Calculated properties

Calculations on LuMoN3 (space group Cmcm) with DFT-PBEsol yield a ΔHf of -1.0 eV/atom.
As measured, Ca (Fm-3m) has a volume of 43.63 Å³/atom (299 K, diffraction). Calculations on hexagonal close-packed Ca with MEAM (force field) yield a volume of 44 Å³ per atom.
With DFT-r2SCAN, we obtain for ZrTa2Ge6 (space group C222, orthorhombic) a ΔHf of -0.3 eV/atom.
With DFT-HSE06, we obtain for Ba4N2FI (space group R-3m, rhombohedral) a calculated band gap Eg of 2.0 eV.
Calculations on PdRb2H6 (space group Fm-3m, cubic) (ε_[110] = +0.8%, uniaxial) with DFT-r2SCAN yield a softest optical mode frequency at q = 0 (negative if unstable) of 75.43 cm⁻¹, an orientationally averaged electronic relative permittivity εr,∞ of 2.654 and a n∞ (orientational average) of 1.629.
Measurements on Pt0.5Ni0.5 (alloy, disordered fcc, Fm-3m) find a band gap of 0 eV (a metal, no gap). Calculations on CuAu-type PtNi with HSEsol yield a calculated band gap Eg of 0.0 eV.
Calculations on Ag2Sr4N (space group I4/mmm, tetragonal) with DFT-r2SCAN yield a ΔHf of -0.4 eV/atom.
Calculations on NaCl-type InAs ((001) in-plane biaxial strain of -1%) with DFT-PBEsol yield a mean density of states in a window of roughly ±0.2 eV centred on EF of 0.551 states/eV per atom, an average vF of 8.553 10⁵ m/s, an E(ε) − E(0) of 2.727 meV per atom and a mean in-plane stress σ∥ (positive = tensile) of -1.958 GPa.
Calculations on CuLaBaS2Se (space group Cmcm, orthorhombic) with DFT-PBEsol (remark: without LO-TO splitting) yield a highest-frequency Γ mode without LO–TO splitting of 264 cm⁻¹.
With r²SCAN+D4, we obtain for AuLaBaO4 (space group I4mm, tetragonal) a volume of 16 Å³ per atom.
Calculations on GaPS2Se2 (space group C2, monoclinic) with DFT (LDA) yield a calculated band gap Eg of 1.7 eV.
With BEEF-vdW, we obtain for MgCa3 (space group P-6m2, hexagonal) (remark: doubtful) an average vF of 2.841 10⁵ m/s.